Calculated properties

AM05 predicts that CuInSiS4 (I-4) has a mean atomic volume of 22 A^3/atom.
hybrid DFT (HSE06) predicts that Mg1 Rh2 Zn1 Zr2 (No. 74) has a mean atomic volume of 17 A^3/atom.
DFT (r2SCAN) gives I1 O6 Pt1 Rb1 (No. 149) ((11-20)-plane biaxial strain: +1.6%) a mean atomic volume of 17 A^3/atom.
DFT-PBEsol predicts that As4 Ga5 Sb1 (No. 44) has a mean atomic volume of 24 A^3/atom.
HSEsol gives NbC (columbium carbide) (No. 63) a mean atomic volume of 12 A^3/atom. Measurements on NbC (Fm-3m) find a volume of 11.16 Å³/atom (diffraction).
DFT-PBEsol gives Al1 Co2 Ge2 (No. 164) ((0001)-plane biaxial strain: +1%) a mean atomic volume of 13 A^3/atom.
DFT-PBEsol gives Ac2 La1 Na3 Te6 (No. 12) a mean atomic volume of 35 A^3/atom.
DFT-PBEsol predicts that Al4 Bi1 P3 (No. 160) has a mean atomic volume of 23 A^3/atom.
optB88-vdW predicts that RbCu4S3 (P4/mmm) has a mean atomic volume of 18 A^3/atom.
DFT (LDA) predicts that Al3 In2 N3 P2 (No. 160) has a mean atomic volume of 16 A^3/atom.
r²SCAN+rVV10 predicts that Ge1 S4 Si3 Ta4 (No. 121) has a mean atomic volume of 16 A^3/atom.
PET-MAD-S 1.6 (machine-learned potential) gives Al1 Ga1 In2 P4 (No. 156) (at 2 GPa) a mean atomic volume of 22 A^3/atom.
HISS gives Pd7 Ti1 (No. 225) a mean atomic volume of 15 A^3/atom.
hybrid DFT (HSE06) predicts that C4 Cd3 Mg5 (No. 215) has a mean atomic volume of 14 A^3/atom.
DFT (r2SCAN) predicts that Ga1 N3 Sc2 (No. 63) has a mean atomic volume of 11 A^3/atom.
rigid-ion Morse (force field) predicts that ZnO (zinc monoxide) (ε_[1-100] = +0.5%, uniaxial) has a mean atomic volume of 12 A^3/atom. When unstrained ZnO (P63mc) is measured, the volume is 11.90 Å³/atom (293 K, diffraction).
DFT (r2SCAN) gives CuTe (R3m) a mean atomic volume of 22 A^3/atom. Measurements on CuTe (Pmmn) find a volume of 22.45 Å³/atom (diffraction).
r²SCAN-L gives Nb3 Ni2 (No. 139) a mean atomic volume of 15 A^3/atom.
DFT (LDA) predicts that Mg3BN3 (P4/mmm) (-2% biaxial strain in the (001) plane) has a mean atomic volume of 10 A^3/atom. Measurements on unstrained Mg3BN3 (P63/mmc) find a volume of 12.46 Å³/atom (diffraction).
DFT-PBEsol predicts that Al1 Li1 S4 Zn2 (No. 121) has a mean atomic volume of 19 A^3/atom.
PET-OMat-S+D3(BJ) (machine-learned potential) gives Al1 Ga3 N2 P2 (No. 8) a mean atomic volume of 15 A^3/atom.
DFT-PBEsol gives CaPbCl4 (P4/mmm) a mean atomic volume of 26 A^3/atom.
DFT (r2SCAN) gives Hf1 Re4 Zr1 (No. 216) a mean atomic volume of 17 A^3/atom.
MACE-MPA-0+D3(BJ) (machine-learned potential) predicts that Cd1 S2 Te3 Zn4 (No. 160) ((10-10)-plane biaxial strain: +1.6%) has a mean atomic volume of 26 A^3/atom.
DFT (r2SCAN) gives wurtz-stannite MgCu2SiSe4 (ε_[010] = +2.4%, uniaxial) a mean atomic volume of 22 A^3/atom. In the lab, unstrained MgCu2SiSe4 (Pmn21) shows a volume of 21.98 Å³/atom (293 K, diffraction).
DFT (r2SCAN) gives Rb2PdF2I2 (Pmm2) a mean atomic volume of 31 A^3/atom.
rigid-ion Morse (force field) predicts that post-perovskite MgGeO3 (Cmcm) (-2% biaxial strain in the (010) plane) has a mean atomic volume of 9 A^3/atom. When unstrained MgGeO3 (C2/c) is measured, the volume is 10.88 Å³/atom (293 K, diffraction).
hybrid DFT (HSE06) gives MgSc2Zr (P4/mmm) a mean atomic volume of 24 A^3/atom.
hybrid DFT (HSE06) gives NbNi (P21/m) a mean atomic volume of 14 A^3/atom.
DFT-PBEsol gives Ca2 S4 Th1 (No. 65) (ε_[001] = -3%, uniaxial) a mean atomic volume of 26 A^3/atom.
mBEEF predicts that Cu1 P3 Si2 (No. 44) has a mean atomic volume of 18 A^3/atom.
vdW-DF-cx predicts that TiNb2 (P63/mmc) has a mean atomic volume of 17 A^3/atom.